First-principles data

| crystal | space group | system | theory | remark | result | experiment |
|---|---|---|---|---|---|---|
| TiSnS4 | P2/m, monoclinic | ultrathin sheet, 2-layer | r²SCAN | - | electron affinity 6.54 eV | - |
| TiAu2 | I4/mmm, tetragonal | zirconium-for-titanium substitution, doped with 20% zirconium and biaxially strained by -0.8% in the (001) plane | PBEsol | - | lattice constant a 3.386 Å; lattice constant c 8.638 Å; mean distance from the doped site to its 10 nearest neighbours 2.838 Å; change in volume per atom 1.452 % | - |
| low quartz (silica) | - | (0001) face, thickness t = 5.5 Å | HSEsol | - | ionization energy 9.59 eV | SiO2 (amorphous): ionisation energy 9.4 eV |
| ilmenite NiTiO3 | R-3 | (0001) surface, 13.6 Å film | PBEsol | - | net moment 0.39 μB/atom | - |
| WGeSi | I4mm, tetragonal | aluminum-for-silicon substitution, substitution level 1/9 | PBEsol | - | substitution energy 0.05 eV | - |
| (100) WMo surface | C2/m, monoclinic | thickness t = 13.3 Å | EAM (force field) | - | surface energy 2.37 J/m2 | - |
| (100) Ti5NbN6 surface | C2/m, monoclinic | thickness t = 13.5 Å | PBE | - | work function 2.95 eV | - |
| cassiterite (tin dioxide) | - | (001) face, thickness t = 8.0 Å | PBE0@PBE | - | theoretical band gap 2.88 eV | bulk SnO2 (rutile, P42/mnm): band gap 3.7 eV (0 K) |
| (110) ZrPtSn surface | F-43m, cubic | thickness t = 9.1 Å | PBE | - | surface energy 1.70 J/m2 | - |
| InGa2N3 | P3m1, trigonal | cadmium-for-indium substitution (site 1 of 2), substitution level 1/6 | PBE | doubtful: it includes the strain energy of another functional's geometry | substitution energy 1.82 eV | - |
| Na2SeO3 (sodium selenite) | P321, trigonal | neutral vacant selenium site, simulation box of 36 atoms | PBEsol | - | mean outward shift of the defect site's first shell of neighbours -0.433 Å; largest shift of a host atom 1.077 Å | - |
| NbW2MoSe8 | Pmm2 | neutral Se-on-W antisite (site 1 of 2), 24-atom cell | PBE+D3(BJ) | - | mean outward shift of the defect site's first shell of neighbours 0.104 Å; largest shift of a host atom 0.183 Å | - |
| (010) GaAlSb2 surface | Cm, monoclinic | thickness t = 4.4 Å | PBE | - | theoretical band gap 1.16 eV | - |
| cubic silver oxide | Pn-3m, cubic | neutral lithium in an interstitial position, 24-atom supercell, Ag-rich conditions | r²SCAN | doubtful: it includes the strain energy of another functional's geometry | defect formation energy -1.20 eV | - |
| InBPSb | R3m, rhombohedral | neutral vacant boron site, simulation box of 28 atoms | PBE | - | theoretical gap between filled and empty levels 0.000 eV | - |
| (100) Ni3Fe surface | Pmmn, orthorhombic | thickness t = 6.0 Å | PBEsol | - | surface energy 2.36 J/m2 | - |
| Hf2SnS6 | P-3m1, trigonal | chlorine-for-sulfur substitution (site 3 of 3), substitution level 1/24 | r2SCAN+D3(BJ) | doubtful | net spin moment of the cell 0.177 μB; largest spin moment on one atom 0.028 μB | - |
| Pb2SSe | P3m1, trigonal | - | PBEsol | - | volume 27.4 Å³/atom | - |
| InBr3 (indium(III) bromide) | C2/m, monoclinic | ultrathin sheet, 2-layer | PBE+D3(BJ) | - | ionization energy 7.21 eV | - |
| alpha-GeSe | Pnma | sheet, 2 layers | LDA | - | electron affinity 3.94 eV | GeSe (Pnma): electron affinity 4.27 eV (ionisation energy less the band gap) |
| MnFe2Al | I4/mmm, tetragonal | chromium-for-manganese substitution, substitution level 1/8 | PBEsol | - | lattice constant a 3.953 Å; lattice constant c 5.609 Å; mean distance from the doped site to its 8 nearest neighbours 2.404 Å; change in volume per atom 0.039 % | - |
| TiCl4 (titanium tetrachloride) | C2/c, monoclinic | - | r²SCAN | doubtful | hole mass (harmonic mean over directions) 1.422 m_e | - |
| HfZrO4 (HZO) | P-4m2, tetragonal | bismuth-for-zirconium substitution, substitution level 1/4 | RPBE | doubtful: it includes the strain energy of another functional's geometry | substitution energy 8.32 eV | - |
| (010) Ta3Nb surface | Cmmm, orthorhombic | thickness t = 4.7 Å | PET-OMAD-S (machine-learned potential) | - | surface energy 2.45 J/m2 | - |